{"compound": "Ti3Mn2Hg", "space_group": "P4/mmm", "method": "PBEsol+DMFT at 600 K with a fixed double counting, paramagnetic", "paramagnet's gap by DMFT [eV]": 0.0, "mass enhancement by DMFT": 1.48, "electronic heat capacity coefficient γ by DMFT, per formula unit [mJ/(mol K²)]": 28.3, "largest instantaneous local moment along one axis by DMFT [μB]": 2.11, "lasting local moment by DMFT [μB]": 0.67}
{"compound": "ErNiGeSi2", "space_group": "Cmmm", "method": "r²SCAN", "volume [Å³/atom]": 16.4}
{"compound": "rhombohedral NaN3", "method": "the RPA on formation and cohesion (on r2SCAN's orbitals)", "cohesive energy by the RPA [eV per atom]": 3.81, "formation energy by the RPA [eV per atom]": 0.02, "measured": "formation enthalpy = 21.71 kJ/mol, or 0.05625 eV/atom (298 K)"}
{"compound": "Ni2MnIn", "space_group": "Fm-3m", "method": "PBEsol+DMFT at 600 K with a fixed double counting, paramagnetic", "paramagnet's gap by DMFT [eV]": 0.0, "largest instantaneous local moment along one axis by DMFT [μB]": 3.80, "paramagnet's largest lasting local moment along one axis by DMFT [μB]": 3.67}
{"compound": "RbCu2Br3", "space_group": "Cmcm", "method": "r2SCAN+rVV10", "energy of formation [eV/atom]": -0.90}
{"compound": "AgCr3O8", "space_group": "C2/m", "method": "r2SCAN+U", "largest atomic moment [μB]": 2.32, "magnetisation [T]": 0.00, "lead of parallel spins over the best other order [meV per magnetic atom]": -4}
{"compound": "strontianite (SrCO3)", "space_group": "Pnma", "method": "HSE", "calculated band gap [eV]": 6.44}
{"compound": "Ti3PbC", "space_group": "Cmcm", "method": "r²SCAN", "energy of formation [eV/atom]": -0.58}
{"compound": "Li4Ni3Co(PO4)4", "space_group": "Pm", "method": "a learned potential, Reuss's bound at 300 K, on a structure that the potential relaxed and DFT didn't", "Reuss bulk modulus at 300 K by a learned potential [GPa]": 106.4}
{"compound": "YRuB2", "space_group": "Pnma", "system": "compare: mixture", "method": "BEEF-vdW against the same mixture relaxed again", "energy in BEEF-vdW above the mixture of its competing phases [meV per atom]": -17}
{"compound": "CoGeO3", "space_group": "C2/c", "method": "r²SCAN", "net moment [μB/atom]": 0.00}
{"compound": "wolframite-type GaTaO4", "method": "r²SCAN", "calculated band gap [eV]": 4.09, "measured": "band gap = 4.61 eV (powder, diffuse reflectance)"}